{"compound": "CaPt2ZnSi", "space_group": "P4/nmm", "system": "neutral Pt vacancy (5-fold site), 30-atom cell", "method": "DFT-r2SCAN", "mean outward NN displacement Δr around the defect [Å]": -0.033, "max. displacement of host atoms [Å]": 0.077}
{"compound": "Nb2W2Se7Te", "space_group": "P1", "method": "r2SCAN+D3(BJ)", "N(E) within ~0.4 eV of E_F [states/eV per atom]": 0.446}
{"compound": "AlCu2Ni", "space_group": "#139", "method": "DFT-HSE06", "formation energy [eV/atom]": -0.26}
{"compound": "GaFe2Sr3O9", "space_group": "#164", "method": "DFT-PBEsol", "N(E) within ~0.4 eV of E_F [states/eV per atom]": 0.259, "spin polarization near E_F [%]": -24.07, "maximum spin magnetic moment on a single atom [μ_B]": 2.424}
{"compound": "In3AlN2As2", "space_group": "Cm", "system": "(010) surface, 3.6 Å film", "method": "r2SCAN+rVV10", "remark": "doubtful: it includes the strain energy of another functional's geometry", "surface energy σ [J m⁻²]": 0.53}
{"compound": "Co8RhS8", "space_group": "#139", "system": "Zn substitutional on Co (Zn(Co)), sublattice concentration 1/16", "method": "DFT-HSE06", "remark": "doubtful: the cell isn't fully relaxed", "N(E) within ~0.4 eV of E_F [states/eV per atom]": 0.246}
{"compound": "Pt3RhV2", "space_group": "#25", "system": "(110)-oriented surface, 8.7 Å thin film", "method": "DFT-PBEsol", "surface energy σ [J m⁻²]": 2.37}
{"compound": "AuKCl4", "space_group": "#14", "method": "DFT-PBEsol", "a [Å]": 8.797, "cell length b [Å]": 6.346, "lattice constant c [Å]": 12.12, "angle β between the conventional lattice vectors a and c [degrees]": 96.06, "experiment": "a = 8.619, b = 6.35, c = 12.169 Å (178 K, X-ray diffraction, on the paper's own axes)"}
{"compound": "Zn2HgCdTe4", "space_group": "#38", "system": "neutral Cd antisite on the Hg site (Cd(Hg)), periodic cell with 32 atoms", "method": "DD-RSH-CAM", "calculated largest E_g near the Fermi energy [eV]": 1.561, "calculated energy gap between occupied and unoccupied states [eV]": 1.561}
{"compound": "1:2 ordered perovskite Ta2CaBa3O9", "method": "r2SCANh", "calculated largest E_g near the Fermi energy [eV]": 4.707, "calculated energy gap between occupied and unoccupied states [eV]": 4.707}
{"compound": "Nb2Ti3Ge3", "space_group": "#193", "system": "neutral Nb antisite on the Ge site (Nb(Ge)), periodic cell with 32 atoms", "method": "DFT-r2SCAN", "mean outward NN displacement Δr around the defect [Å]": 0.045, "max. displacement of host atoms [Å]": 0.247}
{"compound": "MoTi2N3", "space_group": "#123", "method": "r2SCAN+rVV10", "remark": "doubtful: it includes the strain energy of another functional's geometry", "formation energy referenced to the Pm-3m phases of MoN and TiN [meV atom⁻¹]": -23.24}
{"compound": "Ca2Pd3Si", "space_group": "R-3m", "system": "neutral Ca-on-Pd antisite, 24-atom cell", "method": "HISS", "N(E) within ~0.4 eV of E_F [states/eV per atom]": 0.292}
{"compound": "PdCrP", "space_group": "#189", "system": "(10-10)-oriented surface, 5.5 Å thin film", "method": "DFT-HSE06", "magnetic moment per atom [μB per atom]": 1.15}
{"compound": "SrSiO3", "space_group": "Pm-3m", "system": "Y substituting for Sr, 1 in 8", "method": "DFT-HSE06", "remark": "doubtful: the moment doesn't fit the electron count, so bands are partly filled on this k-mesh", "calculated largest E_g near the Fermi energy [eV]": 4.158, "calculated energy gap between occupied and unoccupied states [eV]": 0.000, "net spin magnetization integrated over the cell [μ_B]": 0.750, "maximum spin magnetic moment on a single atom [μ_B]": 0.059}
{"compound": "Sn2PbMgTe4", "space_group": "#10", "method": "DFT-r2SCAN", "a [Å]": 7.739, "cell length b [Å]": 4.470, "lattice constant c [Å]": 7.786}